Calculated properties

Sr2GaSi3 (#25)
functional: r2SCAN
worst-axis resistivity scaling figure of merit ρ0 × λ: 34.6 ×10⁻¹⁶ Ω m²

AgGaO2 (#160)
functional: r2SCAN
linear pressure coefficient of Eg: 16.9 meV/GPa
calculated V(dE_g/dV): -2.65 eV
calculated volume deformation potential of the minimum direct band gap: -4.43 eV
bulk modulus (K): 156 GPa
measured: AgGaO2 (3-layer polytype, R-3m): bulk modulus 169 GPa (powder, synchrotron XRD to 9.7 GPa)

C4H7O2N (P21)
functional: r2SCAN+rVV10
linear pressure coefficient of Eg: -68.6 meV/GPa
calculated V(dE_g/dV): 0.70 eV
calculated volume deformation potential of the minimum direct band gap: 0.70 eV
bulk modulus (K): 10.1 GPa

AgPtIrO6 (#163)
functional: r2SCAN
modulus of rigidity (G): 35.5 GPa
Young's modulus: 95.6 GPa
Poisson coefficient: 0.34
volumetric mass density: 9.03 g/cm^3
bulk modulus (K): 85.3 GPa
universal anisotropy index A^U: 2.9

Cs2HgSn3Se8 (P212121)
functional: r2SCAN+rVV10
Sn 5p orbital occupancy per atom: 2.1
Se 4p orbital occupancy per atom: 4.6
centre of gravity of the occupied Se 4p states with respect to the top of the valence band: -1.78 eV

BaBiO3 (R-3)
functional: r2SCAN
mean atoms-in-molecules (AIM) basin volume for Ba: 25.4 Å3
mean atoms-in-molecules (AIM) basin volume for Bi: 16.7 Å3
mean atoms-in-molecules (AIM) basin volume for O: 16.5 Å3

Cs3AgPo (#176)
functional: r2SCAN+rVV10
absorptance averaged over the solar spectrum in the opaque limit: 78 %
T_vis of a 10 nm film: 80 %
spectral width of the indefinite-permittivity range: 0.53 eV
interband ε2 averaged over 800–2500 nm: 0.88

Rb3As2Br6Cl3 (#164)
functional: r2SCAN + spin-orbit coupling
spin-orbit-induced spin splitting in the valence band: 0.00 meV
k-linear spin-splitting coefficient of the valence band: 0.00 eV Å
magnitude of the conduction-band spin splitting: 0.00 meV
CB spin-splitting coefficient α: 0.00 eV Å